DFT results

MnTe (P63/mmc) (+1.2% biaxial strain in the (0001) plane) was studied in MACE-MPA-0 (machine-learned potential), where its volume equals 24.1 Å³/atom. Measurements on unstrained MnTe (Fm-3m) find a volume of 26.73 Å³/atom (diffraction).
trigonal In2AsSb (No. 156) was studied in PET-MAD-S 1.6 (machine-learned potential), where its volume equals 31.6 Å³/atom.
orthorhombic HfZrN (No. 65) (-2.4% biaxial strain in the (100) plane) was studied in PBE (remark: doubtful: it includes the strain energy of another functional's geometry), where its ΔE vs. the undeformed cell equals 41.87 meV per atom.
monoclinic Sr2InTaO6 (No. 12) was studied in LDA, where its calculated minimum direct band gap equals 3.694 eV. Measurements on Sr2InTaO6 (P21/c) find a band gap of 3.84 eV (powder, diffuse reflectance).
Ca2Mn2SbAs2 (C2/m) was studied in PBE, where its maximum atom-resolved spin moment equals 3.620 Bohr magnetons.
Within PBE, pyrochlore In2Si2O7 is found to have an orientationally averaged effective hole mass (harmonic average) of 1.672 mₑ.
Within SevenNet-0 (machine-learned potential), cubic MgO (No. 223) is found to have a volume of 15.0 Å³/atom. Measurements on MgO (Fm-3m) find a volume of 9.33 Å³/atom (298 K, diffraction).
Within LDA, trigonal HfSi3C2Ge2 (No. 156) is found to have a DOS within ~0.2 eV of EF of 0.294 states/eV per atom.
Within PBE, rhombohedral LiBiO2 (No. 166) is found to have a volume of 13.8 Å³/atom. Experimentally, LiBiO2 (Ibam) has a volume of 14.51 Å³/atom (diffraction).
orthorhombic Sc3AlN4 (No. 65) was studied in PBE, where its Hill shear modulus equals 149.5 GPa, its modulus of elasticity (Hill average) equals 360.0 GPa, its Poisson's ratio νH in the Hill approximation equals 0.204, its polycrystalline longitudinal sound velocity equals 9.817 km s⁻¹ and its polycrystalline transverse sound velocity equals 5.989 km s⁻¹.
Ge was studied in PBEsol, where its Poisson's ratio νH in the Hill approximation equals 0.214, its empirical Vickers hardness estimate equals 7.247 GPa, its polycrystalline longitudinal sound velocity equals 4.992 km s⁻¹, its polycrystalline transverse sound velocity equals 3.012 km s⁻¹ and its ΘD (elastic) equals 349.7 K. When it is measured, the Poisson's ratio is 0.28, the microindentation hardness is 7.8 GPa, the longitudinal speed of sound is 5.4 km/s (low frequency), the transverse speed of sound is 3.1 km/s (293 K) and the Debye temperature is 360 K (3-layer polytype, calorimetric, fitted where Cm = half of 3R).
Within PBEsol, wurtzite CdS (-0.8% uniaxial strain along [11-20]) is found to have a calculated minimum direct band gap of 1.063 eV. Measurements on unstrained CdS (P63mc) find a band gap of 2.4 eV (bulk).
hexagonal MoN (No. 194) was studied in PBEsol, where its volume equals 9.8 Å³/atom. Experiment gives MoN (P63mc) a volume of 10.01 Å³/atom (diffraction).
Within GLLB-SC, orthorhombic HfZrO4 (No. 59) (remark: doubtful) is found to have an orientationally averaged effective hole mass (harmonic average) of 1.621 mₑ.
Within PBE, tetragonal rutile SnO2 (+2% biaxial strain in the (001) plane) is found to have a softest optical mode frequency at q = 0 (negative if unstable) of 101.0 1/cm.
Within PBEsol, an atomically thin sheet of GeBi2Te4 (+2% uniaxial strain along a shortest lattice vector, other dimensions held) is found to have a conduction-band effective mass of 0.11 mₑ.
LaPd2Ge2 (I4/mmm) (+6.75% shear strain between [100] and [001]) was studied in PBE, where its DOS within ~0.2 eV of EF equals 0.562 states/eV per atom, its ΔE vs. the undeformed cell equals 13.68 meV per atom and its σ_shear equals 3.220 GPa.
Within PBEsol, InP is found to have a volume of 25.3 Å³/atom. When InP (F-43m) is measured, the volume is 25.41 Å³/atom (diffraction).
Within PET-MAD-S 1.6 (machine-learned potential), NbMoCSi (R3m) (-3.6% biaxial strain in the (11-20) plane) is found to have a ΔE vs. the undeformed cell of 37.97 meV per atom and a mean in-plane stress σ∥ (positive = tensile) of -13.23 GPa.
tetragonal GeSi4C5 (No. 82) (-2% uniaxial strain along [110]) was studied in PBE, where its orientationally averaged effective hole mass (harmonic average) equals 0.487 mₑ.
Within MACE-MPA-0 (machine-learned potential), tetragonal In2PAs (No. 115) is found to have a softest optical mode frequency at q = 0 (negative if unstable) of 65.14 1/cm.
triclinic ScGaGeSiO7 (No. 1) (-3% biaxial strain in the (001) plane, other dimensions held) was studied in PBEsol (remark: without LO-TO splitting), where its highest optical phonon frequency at Γ equals 1073 1/cm.
Within PBEsol, hexagonal CoSe (No. 194) (at 3 GPa) is found to have a relative change in volume ΔV/V0 of -1.812 %.
Within LDA, simple cubic Sb (at 1.5 GPa) is found to have a volume of 27.8 Å³/atom. In the lab, Sb (Pm-3m) at ambient pressure shows a volume of 31.55 Å³/atom (diffraction).